- RbLaAs (space group Imm2, No. 44): PET-OMat-S (machine-learned potential) mean atomic volume 34.2 Å³/atom
- ScTaCo4Ga2 (space group P-6m2, No. 187): DFT-HSE06 (remark: doubtful) mean atomic volume 14.7 Å³/atom
- Mn2Fe3Pd2Ni3 (space group P4/mmm, No. 123): PET-OMat-S (machine-learned potential) mean atomic volume 12.7 Å³/atom
- YLiO2 (space group P6_3/mmc, No. 194): MACE-MPA-0 (machine-learned potential) mean atomic volume 15.5 Å³/atom [measured: YLiO2 (P21/c): volume = 12.87 Å³/atom (diffraction)]
- lithium monoboride (space group P6_3/mmc, No. 194): DFT-PBEsol mean atomic volume 10.6 Å³/atom
- NbCu2CoAl2 (space group Pmma, No. 51), ε_[010] = -1%, uniaxial: PET-MAD-S 1.6 (machine-learned potential) mean atomic volume 13.0 Å³/atom
- Hf3Se2Te4 (space group P-3m1, No. 164): vdW-DF3-opt1 mean atomic volume 27.6 Å³/atom
- PtMoO4 (space group Pnc2, No. 30): DFT-r2SCAN mean atomic volume 11.7 Å³/atom
- Mn3AsCl2Br (space group Pm, No. 6): MACE-MPA-0 (machine-learned potential) mean atomic volume 30.1 Å³/atom
- Li5HF4 (space group R-3m, No. 166), +4.5% isotropic strain within the (0001) plane: DFT-PBEsol mean atomic volume 8.6 Å³/atom
- CaNi2As2 (space group P4/nmm, No. 129), -4.5% isotropic strain within the (001) plane: DFT-r2SCAN mean atomic volume 15.5 Å³/atom
- ZrPd6Ga (space group Amm2, No. 38): DFT-r2SCAN mean atomic volume 15.4 Å³/atom